Simulation summary

When zinc blende GaP is calculated with rev-vdW-DF2, the energy of formation is -0.4 eV per atom. Experimentally, it has a formation enthalpy of -101 kJ/mol. We ran r2SCAN+rVV10 on Th3P4-type Nd3Te4 and found that its lattice constant a is 9.501 Å. Experimentally, Nd3Te4 (I-43d) has a = 9.43 Å (diffraction). When Zr2Ga (No. 140) is calculated with vdW-DF3-opt2, the volume is 20 Å³ per atom. Measurements on Zr2Ga (I4/mcm) find a volume of 20.39 Å³/atom (diffraction). When 9R-BaRuO3 (R-3m) is calculated with PBE+D3, the volume is 14 Å³ per atom. Measurements on it find a volume of 13.78 Å³/atom (diffraction). We ran HSE06 with spin-orbit coupling on Li2SiO3 (No. 36) (at the r²SCAN equilibrium geometry) and found that its calculated band gap is 7.2 eV. We ran vdW-DF3-opt2 on YbB6 (Pm-3m) and found that its longitudinal speed of sound is 6.85 km/s, its transverse speed of sound is 3.78 km/s and its Debye temperature is 530 K. Experiment gives it a Debye temperature of 450 K (diffraction, x-ray). When AlO(OH) (Pmn21) is calculated with revTPSS, the volume is 7 Å³ per atom. Experiment gives AlO(OH) (Pmn21) a volume of 7.05 Å³/atom (diffraction). When NaCl-type YbS is calculated with r2SCAN+D3, the lattice constant a is 5.518 Å. When it is measured, a = 5.68 Å. We ran r2SCAN+D4 on Pd(IO3)2 (No. 61) and found that its energy of formation is -0.3 eV per atom. We ran r2SCANh on monoclinic GaTe (No. 12) (remark: without LO-TO splitting) and found that its top optical phonon is 287 cm⁻¹. Experimentally, it has a highest zone-centre phonon of 283.8 cm⁻¹ (monoclinic, angle-resolved polarized Raman). We ran revPBE on Sc3CrO6 (R-3) and found that its lattice constant a is 8.876 Å and its lattice constant c is 10.352 Å. When it is measured, a = 8.82, c = 10.22 Å. When SbAs (No. 160) is calculated with vdW-DF2, the volume is 33 Å³ per atom. When SbAs (R-3m) is measured, the volume is 25.35 Å³/atom (diffraction). We ran BLYP on alpha-ThC2 (No. 15) and found that its volume is 16 Å³ per atom. In experiments on it, the volume is 14.69 Å³/atom (diffraction). We ran HSE06 on Sr2CdGe2OS6 (P-421m) and found that its volume is 24 Å³ per atom. When C14 ZrAl2 (No. 194) is calculated with MS2, the lattice constant a is 5.269 Å and the lattice constant c is 8.729 Å. In the lab, it shows a = 5.282, c = 8.748 Å (Zn2Mg type). When ZrSeS (No. 156) is calculated with HSEsol, the volume is 24 Å³ per atom.